First-principles data

Compound & Symmetry & Case & Method & Remark & Result & measured \\
\hline
Cl$_6$KPb$_2$Rb & P4/mmm & - & MACE-MPA-0 (machine-learned potential) & without LO-TO splitting & highest zone-center phonon 262 cm⁻¹ & - \\
NbWS2Te2 & P3m1 & +2.4% uniaxial strain along [1-100], other dimensions held & PBE+D3(BJ) & - & density of states within about 0.2 eV of the Fermi level 0.636 states/eV per atom; energy relative to the unstrained cell 5.412 meV/atom; uniaxial stress, positive in tension 3.549 GPa & - \\
BSi$_2$Ta$_6$ & P$\bar{6}$2m & - & revPBE & - & density of states within about 0.2 eV of the Fermi level 1.002 states/eV per atom & - \\
GeN$_4$Sn$_2$Zn & I$\bar{4}$ & under biaxial strain of -2.4% in the (001) plane & PBEsol+D3 & - & density of states within about 0.2 eV of the Fermi level 0.226 states/eV per atom & - \\
β-BiI & - & under biaxial strain of +3.6% in the (100) plane & r²SCAN+D3(BJ) & - & calculated smallest direct gap 0.553 eV & unstrained BiI (C2/m): band gap 0.09 eV (ARPES) \\
K$_2$Se$_3$ & Cmc2$_1$ & - & PBE+D3(BJ) & - & lowest optical phonon at the zone centre (negative if imaginary) 52.90 cm⁻¹ & - \\
bcc Ru & - & - & PET-OMAD-S (machine-learned potential) & - & energy relative to the hcp structure 650.8 meV/atom & - \\
2H-SZn & - & - & PBEsol & - & calculated band gap 2.16 eV & band gap 3.91 eV (2H, 2 K, gap at Gamma) \\
Si$_{12}$TiV$_4$Zr & P2 & sheared by +1.5% between the [100] and [010] axes & r2SCAN & - & mean distance to the nearest neighbour 2.493 Å; shortest distance from V to its first shell of neighbours 2.465 Å; longest distance from V to its first shell of neighbours 2.770 Å & - \\
PdSe2 & Pa-3 & -3% uniaxial strain along [111], other dimensions held & PET-MAD-S 1.6 (machine-learned potential) & - & energy relative to the unstrained cell 6.356 meV/atom; uniaxial stress, positive in tension -3.373 GPa & - \\
HfO2 & P42/nmc & - & GW (G₀W₀@LDA) & - & calculated smallest direct gap 6.545 eV & HfO2 (monoclinic, P21/c): smallest direct gap 5.61 eV (powder, 300 K, diffuse reflectance) \\
rock-salt CdSe & - & initial structure: rock salt & revPBE+D3(BJ) & - & calculated band gap 0.00 eV & CdSe (P63mc): band gap 1.7 eV (bulk) \\